DFT results

According to r2SCAN+D3(BJ), trigonal tellurium [No. 152] ((0001) plane strained biaxially by +3.6%) (remark: without LO-TO splitting) has a top zone-centre optical mode of 144 cm-1. In the lab, unstrained Te (crystalline tellurium (helical chains), P3121) shows a highest zone-centre phonon of 144 cm⁻¹ (Raman spectroscopy).
According to DFT (PBEsol), NiRh2 [I4/mmm] (on the lattice of NiCu2) has a basal-plane ρλ of 3.532 10⁻¹⁶ Ω m² and a ρ<sub>0</sub> × λ (∥ c) of 3.431 10⁻¹⁶ Ω m².
At the DFT (PBEsol) level, ordered Cs<sub>0.5</sub>K<sub>0.5</sub>SnCl<sub>3</sub> [No. 123] shows a heat of formation of -1.43 eV atom⁻¹.
According to revPBE+D3, ordered Ga<sub>0.5</sub>Al<sub>0.5</sub>N [No. 166] ((0001) plane strained biaxially by -1%) has an atomic volume of 8.8 Å3/atom.
According to DFT (PBE), ordered Sr<sub>0.5</sub>Ca<sub>0.5</sub>HfO<sub>3</sub> [No. 123] (with the lattice vectors of SrCaTi<sub>2</sub>O<sub>6</sub>) has a mean nearest-neighbour distance of 2.117 Å and a mean bond length between the Hf site and its 6 nearest neighbours of 1.957 Å.
According to rVV10, ordered PbS<sub>0.5</sub>Se<sub>0.5</sub> [No. 129] (sheared by +1.5% between the [100] and [001] axes) has a minimum optical phonon frequency ω<sub>min</sub> at the Γ point (imaginary modes negative) of 14.79 cm-1.
At the DFT (PBE) level, intermetallic CoNiSn<sub>2</sub> [No. 25] (+1.2% uniaxial strain parallel to [100]) shows a density of states within about 0.2 eV of the Fermi energy of 0.613 states/eV per atom, an average Fermi velocity of 2.849 10⁵ m/s, a spin polarization P close to the Fermi level of -54.56 %, a largest atomic spin magnetic moment of 0.485 μ_B, a strain energy of 0.351 meV/atom and a uniaxial stress (+ tensile, − compressive) of 0.248 GPa.
At the DFT (r2SCAN) level, ZnGeVO<sub>4</sub> [No. 62] shows a computed gap between occupied and unoccupied bands at the sampled k-points (may overestimate the band gap, reported as 0 below 0.1 eV) of 0.00 eV.